First-principles data

Within HSE06+D3(BJ), AuCN (space group P6mm) is found to have a calculated lowest direct bandgap of 2.133 eV.
Within HSE, AgY2NaSe4 (space group P2/m, monoclinic) (-1% uniaxial strain parallel to [010]) is found to have a calculated lowest direct bandgap of 2.797 eV, a strain energy per atom of 0.652 meV/atom and a σ (uniaxial, tension positive) of -0.838 GPa.
Cu2GaBTe4 (space group I-4) (-0.5% uniaxial strain along [100]) was studied in B3PW91, where its calculated lowest direct bandgap equals 2.112 eV.
Within GW (G0W0 from PBEsol), BiSbTe5 (space group Cm, monoclinic) (-3% uniaxial strain parallel to [010]) is found to have a calculated lowest direct bandgap of 1.017 eV.
SrO2 (space group Cmcm, orthorhombic) (-3% axial strain along [100] at fixed cross-section) was studied in B3LYP, where its calculated lowest direct bandgap equals 5.152 eV.
Within HSE, LuTiNO2 (space group I212121) (on the lattice of LaTiNO2) is found to have a calculated lowest direct bandgap of 2.731 eV.
Within DFT-LDA, Pb2RbCsCl6 (space group Pmn21, orthorhombic) (fixed CsRbPb2Br6 cell) is found to have a calculated lowest direct bandgap of 3.229 eV.
ordered ZnSe0.8Te0.2 (space group I-4m2, tetragonal) ((100) in-plane biaxial strain of -2%) was studied in HSE, where its calculated lowest direct bandgap equals 1.977 eV, its strain energy per atom equals 6.919 meV/atom and its avg. in-plane stress (+ = tension) equals -2.307 GPa.
Within B1WC, Al2B3N5 (space group Imm2, orthorhombic) ((001) in-plane biaxial strain of +1%) is found to have a calculated lowest direct bandgap of 4.443 eV.
Within GW (G0W0 from r2SCAN), Ba3Hf2O7 (space group I4/mmm) (+1.5% biaxial strain in the (100) plane, other dimensions held) is found to have a calculated lowest direct bandgap of 5.163 eV.
Within HSE06+D3(BJ), BTe (space group P-3m1, trigonal) is found to have a calculated lowest direct bandgap of 3.372 eV.
Zn5S4Te (space group P3m1) (-1% uniaxial strain along [1-100]) was studied in HSE, where its calculated lowest direct bandgap equals 1.031 eV, its strain energy per atom equals 0.583 meV/atom and its σ (uniaxial, tension positive) equals -0.861 GPa.
Within GGA-PBEsol, NaIrSe2 (space group R3m) (on the lattice of NaIrS2) is found to have a calculated lowest direct bandgap of 0.637 eV.
Within M06-2X, double perovskite AlLiK2H6 (external pressure of 3 GPa) is found to have a calculated lowest direct bandgap of 6.855 eV.
Within HSE, HfK2TeO6 (space group Fm-3m, cubic) is found to have a calculated lowest direct bandgap of 4.402 eV.
Within GGA-PBEsol, B2PAs (space group I-42d, tetragonal) ((100) in-plane biaxial strain of +0.8%) is found to have a calculated lowest direct bandgap of 1.296 eV.
Ga4SrO7 (space group C2/c, monoclinic) (+1.6% uniaxial strain parallel to [001]) was studied in N12-SX, where its calculated lowest direct bandgap equals 4.640 eV.
InAgSSe (space group I212121, orthorhombic) was studied in CAM-B3LYP, where its calculated lowest direct bandgap equals 3.694 eV.
hexagonal ZnTe (space group P63mc, hexagonal) ((10-10) in-plane biaxial strain of -1.2%) was studied in DD-r2SCANH, where its calculated lowest direct bandgap equals 2.623 eV. Measurements on ZnTe (P63mc) find a band gap of 2.3 eV (nanostructure, micro-photoluminescence of single nanowires at room temperature).
Within HSE, Al2Ga3BAs6 (space group P3m1, trigonal) ((0001) in-plane biaxial strain of +0.8%) is found to have a calculated lowest direct bandgap of 0.634 eV, a strain energy per atom of 1.487 meV/atom and an avg. in-plane stress (+ = tension) of 1.375 GPa.
Within DFT-LDA, Mg2GeO4 (space group Fd-3m) (+1% biaxial strain in the (001) plane) is found to have a calculated lowest direct bandgap of 3.366 eV. As measured, Mg2GeO4 (spinel, Fd-3m) has an optical gap of 5.1 eV (film, spectroscopic ellipsometry).
RbLiCd3O4 (space group Cm) was studied in HSE, where its calculated lowest direct bandgap equals 2.090 eV.
ZrS2 (space group P63mc, hexagonal) was studied in DFT-LDA, where its calculated lowest direct bandgap equals 1.296 eV.
Within HSE, Al3B2As5 (space group R3m) is found to have a calculated lowest direct bandgap of 1.266 eV.
Within r2SCANh, AgHg2BS4 (space group I-4) is found to have a calculated lowest direct bandgap of 1.177 eV.
Within r²SCAN, PdTiBa2O6 (space group Fm-3m, cubic) (fixed Ba2ZrPdO6 cell) is found to have a calculated lowest direct bandgap of 0.619 eV.
Zn3HgMgS5 (space group R3m, rhombohedral) was studied in r²SCAN, where its calculated lowest direct bandgap equals 1.392 eV.
VScO4 (space group Cmcm, orthorhombic) was studied in TPSS, where its calculated lowest direct bandgap equals 3.120 eV. Experimentally, VScO4 (I41/amd) has an optical gap of 3.49 eV (77 K, lowest band of the luminescence excitation spectrum).
Within PBEsol+D3, Zn6S3Se2Te (space group P31m, trigonal) is found to have a calculated lowest direct bandgap of 1.070 eV.
TaAu3Te4 (space group P-43m, cubic) was studied in CAM-B3LYP, where its calculated lowest direct bandgap equals 4.347 eV.
Within GW (G0W0 from HSE06), hawleyite (CdS) (-1.5% uniaxial strain parallel to [111]) is found to have a calculated lowest direct bandgap of 2.458 eV. In experiments on unstrained CdS (sphalerite, F-43m), the band gap is 2.42 eV (298 K).
CdMg2O3 (space group P-3m1, trigonal) (external pressure of 6 GPa) was studied in GW (G0W0 from r2SCAN), where its calculated lowest direct bandgap equals 4.419 eV.